Simulation summary

Within MS2, tetragonal FeTe [P4/nmm] is found to have a formation energy per atom of -0.12 eV atom⁻¹.
rock-salt NaI was studied in r²SCAN, corrected for spin-orbit coupling, where its formation energy per atom equals -1.47 eV atom⁻¹. Measurements on NaI (Fm-3m) find a formation enthalpy of -287.8 kJ/mol, or -1.491 eV/atom (298 K).
Within optB86b-vdW, InTe [Fm-3m] is found to have a formation energy per atom of -0.30 eV atom⁻¹. As measured, InTe (I4/mcm) has a formation enthalpy of -17.2 kcal/mol, or -0.373 eV/atom (298 K).
Within PBE0, EuPO4 [P21/c] is found to have a formation energy per atom of -2.87 eV atom⁻¹. Experimentally, it has a formation enthalpy of -1870 kJ/mol (powder, 298 K, oxide melt solution calorimetry).
Within PBE0, tetragonal Tl<sub>4</sub>PbTe<sub>3</sub> (thallium lead telluride) [I4/mcm] is found to have a formation energy per atom of -0.40 eV atom⁻¹.
Within r²SCAN+D4, trigonal Mg<sub>4</sub>Nb<sub>2</sub>O<sub>9</sub> (magnesium niobium oxide) [P-3c1] is found to have a formation energy per atom of -3.05 eV atom⁻¹. In the lab, it shows a formation enthalpy of -4424 kJ/mol (powder, DSC heat of reaction of MgO with Nb2O5).
LBO (LiB<sub>3</sub>O<sub>5</sub>) was studied in HSE06+D3, where its formation energy per atom equals -2.54 eV atom⁻¹. When LiB3O5 (Pna21) is measured, the formation enthalpy is -1113.7 kcal/mol for Li2B6O10, or -2.683 eV/atom (polycrystal, 298 K, solution calorimetry).
Within DFT (PBE), orthorhombic Sb<sub>2</sub>Se<sub>3</sub> is found to have a formation energy per atom of -0.26 eV atom⁻¹. When it is measured, the formation enthalpy is -127.7 kJ/mol (298 K).
Within revPBE+D3, B2 NiTi is found to have a formation energy per atom of -0.37 eV atom⁻¹. In experiments on NiTi (Pm-3m), the formation enthalpy is -15.9 kcal/mol (CsCl type, 298 K).
Within rVV10, orthorhombic CsCeCdSe<sub>3</sub> (cesium cerium cadmium selenide) [Cmcm] is found to have a formation energy per atom of -1.36 eV atom⁻¹.
Within HSE06 hybrid DFT, monoclinic SnBa<sub>2</sub>CsS<sub>4</sub>Cl [P2<sub>1</sub>/c] is found to have a formation energy per atom of -1.71 eV atom⁻¹.
Within optB88-vdW, LaNi12B6 [Cmc21] is found to have a formation energy per atom of -0.38 eV atom⁻¹.
Within vdW-DF-cx, alpha-MoO<sub>3</sub> [Pnma] is found to have a formation energy per atom of -1.96 eV atom⁻¹. Experiment gives it a formation enthalpy of -744.5 kJ/mol (powder, combustion calorimetry).
Within r2SCAN meta-GGA, millerite (NiS) [R3m] is found to have a formation energy per atom of -0.46 eV atom⁻¹. In the lab, it shows a formation enthalpy of -82 kJ/mol, or -0.425 eV/atom (millerite, 298.15 K).
Within HSE06+D3, monoclinic Pb<sub>2</sub>Nb<sub>2</sub>O<sub>15</sub>Se<sub>4</sub> [C2/c] is found to have a formation energy per atom of -1.47 eV atom⁻¹.
Within optB88-vdW, cotunnite-type BaH<sub>2</sub> is found to have a formation energy per atom of -0.64 eV atom⁻¹. As measured, it has a formation enthalpy of -40.9 kcal/mol (distorted PbCl2 type).
cubic MnTlCl<sub>3</sub> was studied in optB88-vdW, where its formation energy per atom equals -1.30 eV atom⁻¹.
cubic intermetallic TmPt<sub>2</sub> [Fd-3m] was studied in MACE-MPA-0 (a learned potential that was trained on PBE), at its own relaxed structure and not DFT's, where its formation energy per atom equals -1.13 eV atom⁻¹.
Within rev-vdW-DF2, rock-salt EuO is found to have a formation energy per atom of -3.01 eV atom⁻¹. In the lab, it shows a formation enthalpy of -592 kJ/mol (298 K).
Within RPBE, D024 Pd<sub>3</sub>Hf is found to have a formation energy per atom of -0.84 eV atom⁻¹. Experiment gives it a formation enthalpy of -354 kJ/mol.
Within PBE+D3, AlTi4N3 [P63/mmc] is found to have a formation energy per atom of -1.57 eV atom⁻¹.
Within HSEsol, ScAg2 [I4/mmm] is found to have a formation energy per atom of -0.33 eV atom⁻¹.
Within RPBE, ZrSeS [P3m1] (remark: it relaxed far from the starting structure) is found to have a formation energy per atom of -1.43 eV atom⁻¹.
tetragonal Na3SbS4 [P-421c] was studied in optB86b-vdW, where its formation energy per atom equals -0.83 eV atom⁻¹.